First-principles data

crystal  symmetry  case  theory  remark  result  measured
Sr2TiSnO6  P4/mmm  at 3 GPa  rigid-ion Morse (force field)  -  lowest optical phonon at the zone centre (negative if imaginary) -25.31 cm⁻¹  -
ordered Sn<sub>1.5</sub>Ge<sub>1.5</sub>Pb<sub>2</sub>  #44  -  PET-OMat-S (machine-learned potential)  -  volume 35 Å³/atom  -
Na2H2OSe  Pm  at 4 GPa  GGA-PBE  -  electron effective mass 0.32 m_e  -
Al<sub>3</sub>V<sub>3</sub>N<sub>8</sub>  #166  -3% biaxial strain in the (0001) plane  PET-MAD-S 1.6+D3(BJ) (machine-learned potential)  -  energy relative to the unstrained cell 23.88 meV/atom; mean in-plane stress, positive in tension -13.84 GPa  -
BiAlO<sub>3</sub>  #160  -3% biaxial strain in the (0001) plane, other dimensions held  GGA-PBE  -  mean distance to the nearest neighbour 1.942 Å; shortest distance from Al to its first shell of neighbours 1.851 Å; longest distance from Al to its first shell of neighbours 1.947 Å  -
Nb<sub>2</sub>WSnSe<sub>8</sub>  #44  -  PBE+D3(BJ)  -  density 7.022 g/cm³; mean distance to the nearest neighbour 2.586 Å; lattice constant a 3.422 Å; lattice constant b 24.81 Å; lattice constant c 6.241 Å; mean distance from the Sn site to its 6 nearest neighbours 2.749 Å  -
Pd<sub>3</sub>Fe  #221  on the lattice of Co3Fe  PET-OMat-S (machine-learned potential)  -  bulk modulus 661 GPa  Pd3Fe (atomically ordered cubic (Cu3Au type), Pm-3m): bulk modulus 188 GPa (single crystal, high-pressure single-crystal neutron diffraction)
ordered RuGe<sub>0.5</sub>Si<sub>0.5</sub>  #4  +1.5% uniaxial strain along [100]  GGA-PBEsol  -  longest distance from Ge to its first shell of neighbours 3.005 Å; mean transverse strain -0.541 %  -
InAl<sub>2</sub>P<sub>3</sub>  #156  +1.2% shear strain between [0001] and [1-100]  GGA-PBE  -  mean distance to the nearest neighbour 2.408 Å; shortest distance from In to its first shell of neighbours 2.506 Å; longest distance from In to its first shell of neighbours 2.571 Å  -
PdNi<sub>2</sub>  #71  -0.75% uniaxial strain along [001]  GGA-PBE  -  density of states within about 0.2 eV of the Fermi level 1.674 states/eV per atom; mean Fermi velocity 2.384 10⁵ m/s; spin polarisation near the Fermi level -82.27 %; largest spin moment on one atom 0.804 μB; energy relative to the unstrained cell 0.354 meV/atom  -
MnRhAsBi  #156  -  PET-OMat-S (machine-learned potential)  -  formation energy -0.1 eV/atom  -
CdPd  #221  -  GGA-PBE  -  density 10.30 g/cm³; mean distance to the nearest neighbour 2.840 Å; lattice constant a 3.279 Å; mean distance from the Cd site to its 8 nearest neighbours 2.840 Å  -
MgIr<sub>6</sub>Ga<sub>6</sub>  #191  -  MACE-MPA-0 (machine-learned potential)  -  bulk modulus 172 GPa  -
ordered Cd<sub>0.25</sub>Zn<sub>0.75</sub>O  #156  +1.5% biaxial strain in the (0001) plane  GGA-PBEsol  -  lattice constant a 3.343 Å; lattice constant c 10.72 Å; density 5.960 g/cm³; mean distance to the nearest neighbour 1.992 Å; shortest distance from Cd to its first shell of neighbours 2.145 Å; longest distance from Cd to its first shell of neighbours 2.212 Å  -
ordered Hf<sub>0.5</sub>Zr<sub>0.5</sub>O<sub>2</sub>  #166  at 4.5 GPa  GGA-PBEsol  -  hole mass (harmonic mean over directions) 0.701 m_e  -
Mn<sub>6</sub>RuPtN<sub>2</sub>  #123  -  r²SCAN  -  calculated band gap 0.0 eV  -
InGa<sub>4</sub>P<sub>3</sub>As<sub>2</sub>  #160  +1% biaxial strain in the (10-10) plane  GFN1-xTB (tight binding)  -  energy relative to the unstrained cell 1.812 meV/atom; mean in-plane stress, positive in tension 1.228 GPa  -
wurtzite CdS  -  -  GW (G0W0@PBEsol)  -  calculated smallest direct gap 1.986 eV  band gap 2.4 eV (greenockite)
NiRhAl<sub>2</sub>  #123  at 12 GPa  LDA  -  density of states within about 0.2 eV of the Fermi level 0.385 states/eV per atom  -
B1 ZrN  -  -  GGA-PBE  without LO-TO splitting  highest zone-center phonon 477 cm-1  -
W3TaSi5  Cm  -  MACE-MPA-0 (machine-learned potential)  -  formation energy -0.2 eV/atom  -
Mo3InTe3  P63/m  +2% uniaxial strain along [11-20]  PET-OMAD-S (machine-learned potential)  -  energy relative to the unstrained cell 1.009 meV/atom; uniaxial stress, positive in tension 0.614 GPa  -
Sc<sub>5</sub>AlN<sub>6</sub>  #12  +1% biaxial strain in the (001) plane  GGA-PBE  -  energy relative to the unstrained cell 2.706 meV/atom; mean in-plane stress, positive in tension 4.270 GPa  -
ordered Ge<sub>0.5</sub>Si<sub>0.5</sub>O<sub>2</sub>  #150  P321 order with 25% unlike pairs  GGA-PBEsol  -  volume 17 Å³/atom  -
scheelite-type YAsO4  I41/a  -  PET-OMAD-S (machine-learned potential)  -  lowest optical phonon at the zone centre (negative if imaginary) 145.1 cm⁻¹  -
TaMo3S4Se4  P3m1  -  GGA-PBE  doubtful: it includes the strain energy of another functional's geometry  formation energy -0.8 eV/atom  -
orthorhombic MgSiO<sub>3</sub> perovskite  -  -  GGA-PBE  doubtful: it includes the strain energy of another functional's geometry  formation energy -2.5 eV/atom  formation enthalpy -1445.1 kJ/mol (perovskite, 298.15 K)
ZnSnO<sub>2</sub>  #129  -  LDA  -  electron effective mass 0.36 m_e  -
Ca<sub>3</sub>TiCAs<sub>2</sub>  #187  -  r²SCAN  -  density of states within about 0.4 eV of the Fermi level 0.505 states/eV per atom; largest spin moment on one atom 0.611 μB  -
Si<sub>2</sub>C<sub>3</sub>  #160  at 12 GPa  r²SCAN  -  calculated band gap 0.0 eV  -
Al<sub>2</sub>Te<sub>3</sub>  #9  -  PET-MAD-S 1.6 (machine-learned potential)  -  formation energy -0.6 eV/atom  Al2Te3 (phase not stated): formation enthalpy -78 kcal/mol (298 K, combustion microbomb calorimetry)
HfZr<sub>2</sub>GeS<sub>8</sub>  #25  -  SCAN  -  calculated band gap 0.0 eV  -